crystal  symmetry  case  method  remark  result  expt.
cristobalite-type germanium dioxide  P41212, #92  under biaxial strain of +1% in the (001) plane  PBE  -  lattice constant a 5.129 Å; lattice constant c 7.275 Å; density 3.631 g/cm³; mean distance to the nearest neighbour 1.779 Å; shortest distance from Ge to its first shell of neighbours 1.779 Å; longest distance from Ge to its first shell of neighbours 1.784 Å  unstrained GeO2 (amorphous, vitreous): density 3.637 g/cm³ (298 K); unstrained GeO2 (α-cristobalite type, P41212): a = 4.99, c = 7.06 Å
trigonal TiW3CN3  P3m1, #156  -  WC  -  magnetic moment 0.01 μB per atom  -
monoclinic CdFeSSe  Cm, #8  -  SevenNet-l3i5 (machine-learned potential)  doubtful  bulk modulus 56 GPa  -
monoclinic niobium diantimonide (NbSb2)  C2/m, #12  under biaxial strain of -2.4% in the (010) plane  PBE  -  volume 22.4 Å³ per atom  unstrained NbSb2 (C2/m): volume 22.25 Å³/atom (130 K, diffraction)
α-gallium  -  under biaxial strain of +3.6% in the (100) plane  PBE  -  lowest optical phonon at the zone centre (negative if imaginary) 73.26 cm⁻¹  -
rhombohedral Ti8C5  R-3m, #166  uniaxial strain ∥ [0001]: +0.75%  PBE  -  volume 12.5 Å³ per atom  -
CSi2O6  C2  -  MACE-MPA-0+D3(BJ) (machine-learned potential)  -  bulk modulus 94 GPa  -
tetragonal ordered Mg0.25Cd0.5Zn0.25Te  I-4, #82  -  PET-OMat-S (machine-learned potential)  -  volume 34.1 Å³ per atom  -
cubic barium titanate  -  under biaxial strain of +2% in the (001) plane  PET-OMAD-S (machine-learned potential)  -  volume 12.9 Å³ per atom  unstrained BaTiO3 (Pm-3m): volume 13.61 Å³/atom (diffraction)
monoclinic Na2SnCPO7  P21/m, #11  -  MACE-MPA-0 (machine-learned potential)  -  volume 14.3 Å³ per atom  -
orthorhombic ordered TaAs0.5P0.5  Imm2, #44  under biaxial strain of -1% in the (001) plane  PET-OMat-S (machine-learned potential)  -  volume 16.6 Å³ per atom  -
ordered In0.5Ga0.5S0.25Se0.75  -  isolated sheet, both in-plane lattice constants changed by -0.75%  PBEsol  -  electron effective mass 0.21 electron masses  -
Mo6PbS8  R-3  -  PET-OMat-S (machine-learned potential)  -  volume 19.3 Å³ per atom  volume 18.63 Å³/atom (diffraction)
orthorhombic ordered W0.5Mo0.5  Ama2, #40  -  PBE  doubtful  density of states within about 0.2 eV of the Fermi level 0.429 states/eV per atom  -
monoclinic InGa4AlP6  Cm, #8  -  GFN1-xTB (tight binding)  -  bulk modulus 71 GPa  -
orthorhombic AuPbAlAs2  Pmmm, #47  -  PET-OMat-S (machine-learned potential)  -  volume 28.2 Å³ per atom  -
β-InSe  P63/mmc  -  PBE+D3(BJ)  -  shear modulus (Hill average) 13.82 GPa; Young's modulus (Hill average) 35.32 GPa; elastic constant C11 61.86 GPa; elastic constant C12 20.70 GPa; elastic constant C13 11.90 GPa  -
rock-salt InAs  Fm-3m  -  r2SCAN  -  volume 22.9 Å³ per atom  InAs (F-43m): volume 27.79 Å³/atom (diffraction)
trigonal Na2PdC2  P-3m1, #164  under biaxial strain of -1.2% in the (0001) plane  PBEsol  -  strain normal to the (0001) plane 0.112 %  -
VAl3N  Pm-3m  -  revPBE  -  calculated band gap 0.00 eV  -
orthorhombic CaCuOTe  Pmmm, #47  -  PBEsol  -  volume 22.2 Å³ per atom  -
AlNbO4  P-4m2  -  PBE0@PBE  -  calculated smallest direct gap 4.904 eV  -
CuAu-I-type PtMn  -  +3% shear, axes [100] and [001]  PBEsol  -  density of states within about 0.4 eV of the Fermi level 0.525 states/eV per atom; largest spin moment on one atom 3.545 μB  unstrained PtMn (P4/mmm): ordered moment 4.3 μB (for Mn, atomically ordered)
orthorhombic ordered Ti0.5Hf0.5O2  Cmmm, #65  -  GW (G0W0 from PBE)  -  calculated band gap 3.78 eV  Ti0.5Hf0.5O2 (orthorhombic, Pbcn): optical gap 3.42 eV (nanostructure, nanocrystalline sputtered film, allowed indirect transition, optical transmission)
indium antimonide-I  -  -  LDA  -  volume 33.2 Å³ per atom  volume 34.12 Å³/atom (diffraction)
monoclinic GeCdZn4O6  Cm, #8  -  SevenNet-l3i5 (machine-learned potential)  -  volume 13.7 Å³ per atom  -
trigonal TiSiC2  P3m1, #156  P3m1 chemical order, 25% hetero-pairs  PBEsol  -  calculated band gap 1.07 eV  -
orthorhombic AuTe2Cl  Cmcm, #63  uniaxial strain ∥ [100]: -0.5%  PBE  -  energy relative to the unstrained cell 0.176 meV/atom; uniaxial stress, positive in tension -0.398 GPa  -
monoclinic ordered LiTa0.5Nb0.5O3  C2, #5  under biaxial strain of -1.5% in the (001) plane  LDA  -  volume 11.0 Å³ per atom  -
rhombohedral ordered CdSe0.5Te0.5  R3m, #160  under biaxial strain of -1.5% in the (0001) plane  PET-OMat-S (machine-learned potential)  without LO-TO splitting  highest zone-center phonon 165 cm⁻¹  -
cubic NiFe  Pm-3m, #221  cell parameters taken from NiZn  PBEsol  -  mean distance to the nearest neighbour 2.462 Å; mean distance from the Fe site to its 8 nearest neighbours 2.462 Å  -
calcite (calcium carbonate)  -  -  HSE06@PBE  -  calculated band gap 7.19 eV  -